wurtzite cadmium(II) sulfide, at 3 GPa; PET-OMAD-S (machine-learned potential); mean atomic volume 23.7 Å3/atom [lab value: CdS (P63mc) at ambient pressure: volume 25.12 Å³/atom (diffraction)]
wurtzite CdSe (space group P63mc); LAK; mean atomic volume 30.5 Å3/atom [lab value: volume 28.05 Å³/atom (diffraction)]
zinc blende ZnSe (space group No. 216); r²SCAN; mean atomic volume 22.7 Å3/atom [lab value: volume 22.76 Å³/atom (diffraction)]
Au<sub>2</sub>Bi (space group No. 227), at 6 GPa; LDA; mean atomic volume 19.8 Å3/atom [lab value: Au2Bi (Fd-3m) at ambient pressure: volume 20.87 Å³/atom (diffraction)]